{"formula": "O6RuSr2Zr", "sg": "P4/mbm", "case": "+2% uniaxial deformation along [110]", "xc": "LDA", "mean strain normal to the load axis [%]": -0.529}
{"formula": "IrNi2PtSi2", "sg": "P3m1", "xc": "PET-OMat-S (machine-learned potential)", "remark": "without LO-TO splitting", "ω_max(Γ) [1/cm]": 390}
{"formula": "Mo2P4ReTa", "sg": "Pmm2", "case": "(001) in-plane biaxial strain of +1%", "xc": "PET-MAD-S 1.6 (machine-learned potential)", "V/N [Å^3/atom]": 15}
{"formula": "Ga3InSe4", "sg": "P3m1", "xc": "PET-OMat-S+D3(BJ) (machine-learned potential)", "bulk elastic modulus [GPa]": 30}
{"formula": "LaTa3O9", "sg": "C2/m", "case": "+2% uniaxial strain along [010], other dimensions held", "xc": "PBEsol", "energy relative to the unstrained structure [meV per atom]": 5.120, "tension-positive uniaxial stress [GPa]": 6.170}
{"formula": "wurtzite InN", "sg": "P63mc", "observed": "volume 15.39 Å³/atom (diffraction)", "xc": "rev-vdW-DF2", "V/N [Å^3/atom]": 16}
{"formula": "FeGa4La2Ni", "sg": "Amm2", "case": "(001) in-plane biaxial strain of +2.4%", "xc": "PBE", "unit-cell edge length a [angstrom]": 4.381, "lattice constant b [angstrom]": 4.383, "unit-cell edge length c [angstrom]": 17.49, "density ρ [g/cm³]": 6.638, "average distance from each atom to its closest neighbor [angstrom]": 2.666, "smallest first-neighbour distance of gallium [angstrom]": 2.413}
{"formula": "CNNb2", "sg": "R-3m", "xc": "PBEsol", "density ρ [g/cm³]": 8.122, "average distance from each atom to its closest neighbor [angstrom]": 2.187}
{"formula": "N2TaW", "sg": "Pmm2", "xc": "MACE-MPA-0 (machine-learned potential)", "formation enthalpy [eV atom⁻¹]": -0.6}
{"formula": "O4RuV", "sg": "Cmmm", "case": "(001) in-plane biaxial strain of -1%", "xc": "PBEsol+U", "average DOS within approximately ±0.2 eV of the Fermi level [states/eV per atom]": 0.623}
{"formula": "GeTe", "sg": "Pnma", "observed": "GeTe (Fm-3m): volume 27.16 Å³/atom (diffraction)", "xc": "rVV10", "V/N [Å^3/atom]": 29}
{"formula": "CTa", "sg": "P3m1", "case": "6 GPa", "xc": "PBEsol", "(V − V_0)/V_0 [%]": -2.417}